Simulation summary

SrN$_6$ (Fddd)
functional: DFT-r2SCAN
computed smallest direct gap: 4.139 eV

C$_{26}$H$_{12}$F$_2$N$_2$O$_4$ (P2$_1$/c), at 1 GPa
functional: HSE06+D3
longest distance from H to its first shell of neighbours: 1.082 Å
change in volume: -7.206 %

Al$_2$AgLiSe$_4$ (I$\bar{4}$2m)
functional: LDA (VWN)
remark: doubtful
hole mass (harmonic mean over directions): 0.852 m_e

InBi (P4/nmm), +0.8% biaxial strain in the (110) plane
functional: DFT-r2SCAN
remark: doubtful: the k-mesh, or the interpolation on it, may be too coarse
density of states within about 0.2 eV of the Fermi level: 0.235 states/eV per atom
mean Fermi velocity: 5.971 10⁵ m/s

Cu$_3$Co$_4$ (I4/mmm), on the lattice of Co4Pt3
functional: MACE-MPA-0 (machine-learned potential)
bulk modulus: 75 GPa

AgMg$_2$Cl$_5$ (Cmcm)
functional: DFT-HSE06
energy of formation: -1.59 eV per atom

MoCuO$_4$ (Cmcm), +0.8% uniaxial strain along [100]
functional: optB88-vdW
computed band gap: 0.16 eV

AuNaCaGeS$_4$ (C2), on the lattice of CaAgAuGeS4
functional: DFT-PBEsol
mean distance to the nearest neighbour: 2.363 Å
mean distance from the Na site to its 2 nearest neighbours: 2.629 Å

C26H34N4 (P-1)
functional: r2SCAN+D3(BJ)
remark: doubtful: the cell isn't fully relaxed
volume: 7.9 Å³ per atom
measured: volume = 8.30 Å³/atom (173 K, diffraction)

scheelite-type WSrO$_4$, -3% uniaxial strain along [110]
functional: DFT-HSE06
computed smallest direct gap: 6.047 eV
energy relative to the unstrained cell: 4.909 meV/atom
uniaxial stress, positive in tension: -3.359 GPa

Zn$_4$AuY (F$\bar{4}$3m)
functional: DFT-r2SCAN
density: 8.926 g/cm³
mean distance to the nearest neighbour: 2.771 Å
lattice constant a: 7.413 Å
mean distance from the Au site to its 16 nearest neighbours: 3.107 Å

Nb$_5$Te$_4$ (I4/m), +3% uniaxial strain along [001]
functional: DFT-r2SCAN
uniaxial stress, positive in tension: 0.259 GPa

ordered ScAs$_{0.5}$Sb$_{0.5}$ (R$\bar{3}$m)
functional: rMS-RPBEl
density of states within about 0.4 eV of the Fermi level: 0.183 states/eV per atom

HfNbTi$_2$Si$_4$ (Pmmm)
functional: DFT (LDA)
volume: 14.9 Å³ per atom

Hf$_2$VTiS$_8$ (P$\bar{3}$m1)
functional: DFT-r2SCAN
computed band gap: 0.00 eV

NiTe$_5$ (Cmmm)
functional: DFT-PBEsol
computed band gap: 0.00 eV

PdPtCo$_2$ (Pmmm)
functional: PET-OMat-S (machine-learned potential)
shear modulus (Hill average): 88.76 GPa
Young's modulus (Hill average): 222.2 GPa
Poisson's ratio (Hill average): 0.252
longitudinal speed of sound in a polycrystal: 4.532 km/s
transverse speed of sound in a polycrystal: 2.611 km/s
elastic Debye temperature: 363.7 K

UKCsBr$_6$ (F$\bar{4}$3m), +1.5% biaxial strain in the (111) plane
functional: DFT-PBEsol
largest spin moment on one atom: 2.084 μB
energy relative to the unstrained cell: 0.962 meV/atom
mean in-plane stress, positive in tension: 0.301 GPa

powellite (MoCaO$_4$)
functional: HISS
computed smallest direct gap: 5.577 eV
measured: band gap = 4.76 eV (single crystal, optical absorption edge)

Cu$_3$PO$_4$ (P$\bar{4}$3m)
functional: vdW-DF2
density of states within about 0.2 eV of the Fermi level: 0.257 states/eV per atom

ordered W$_{0.125}$Mo$_{0.875}$ (Fm$\bar{3}$m)
functional: DFT-HSE06
energy of formation: 0.61 eV per atom

gurimite (V$_2$Ba$_3$O$_8$)
functional: HSE12s
computed band gap: 5.74 eV
measured: optical gap = 4.0 eV (rhombohedral, fundamental absorption boundary, optical absorption)

SnHf$_3$Ba$_4$O$_{12}$ (P4/mmm)
functional: SevenNet-l3i5 (machine-learned potential)
remark: without LO-TO splitting
top optical phonon: 698 cm⁻¹

A15 Fe (Pm-3n)
functional: EAM (force field)
shear modulus (Hill average): 52.92 GPa
Young's modulus (Hill average): 140.5 GPa
elastic constant C11: 281.5 GPa
elastic constant C12: 62.43 GPa
elastic constant C44: 30.98 GPa
Poisson's ratio (Hill average): 0.327
measured: Fe (Im-3m): shear modulus = 80.26 GPa (298 K, 99.9% Fe), Young's modulus = 210 GPa (welded), Poisson's ratio = 0.29 (polycrystal, 295 K)